Calculated properties

When Ir3YB2 (C2/m) is measured, the volume is 13.18 Å³/atom (diffraction). Within PET-OMat-S (machine-learned potential), hexagonal Ir3YB2 (space group P6/mmm) is found to have a volume of 14 Å³/atom.
Within HISS, hexagonal CuYAs (space group P63/mmc) is found to have a theoretical band gap of 0.0 eV.
Within PBEsol, CaPbCdO2ICl (space group Cm) is found to have a volume of 23 Å³/atom.
Within TPSSh, CuAuIn2Te4 (space group I-4) (remark: doubtful: it includes the strain energy of another functional's geometry) is found to have a mixing energy relative to AuInTe2 and CuInTe2 in the I-42d structure of 2.048 meV atom⁻¹.
In the lab, PdTe2 (P-3m1) shows a = 4.037, c = 5.132 Å (merenskyite) and a density of 8.3 g/cm³ (Cd(OH)2 (C6) type, single crystal, X-ray density). trigonal palladium ditelluride (PdTe2) (space group P-3m1) was studied in PBEsol, where its unit-cell parameter a equals 4.036 Å, its cell length c equals 5.085 Å, its ρ equals 8.373 g cm⁻³, its average nearest-neighbor distance equals 2.697 Å and its mean Pd–neighbor distance (6 nearest neighbors) equals 2.697 Å.
Within PBEsol, Ca2CdSeO6 (space group R3) (on the lattice of Ca2CdTeO6) is found to have a lowest optical phonon frequency at Γ (imaginary shown as negative) of 88.60 cm-1, an average high-frequency dielectric constant of 4.828 and a directionally averaged long-wavelength refractive index of 2.197.
Within r2SCAN, tetragonal ZnBa2Te2F2 (space group P-4m2) (+3.38% shear deformation between [001] and [100]) is found to have an energy difference ΔE with respect to the unstrained lattice of 2.946 meV atom⁻¹ and a shearing stress of 1.041 GPa.
Within r2SCAN, MgZn5S6 (space group P3m1) (remark: without LO-TO splitting) is found to have a highest phonon wavenumber at q = 0 (without LO–TO splitting) of 404 cm-1.
Within PBEsol, tetragonal CdNaAgSiS4 (space group I-4) is found to have a static dielectric constant κ of 8.
tetragonal Ni2VSi2 (space group P4/mbm) was studied in PBEsol, where its incompressibility equals 209 GPa.
Within rVV10, solid hydrogen peroxide (HO) (at 4 GPa) (remark: without LO-TO splitting) is found to have a highest phonon wavenumber at q = 0 (without LO–TO splitting) of 3132 cm-1.
Within LDA, CsNaAg2Te2 (space group P-3m1) is found to have a volume of 28 Å³/atom.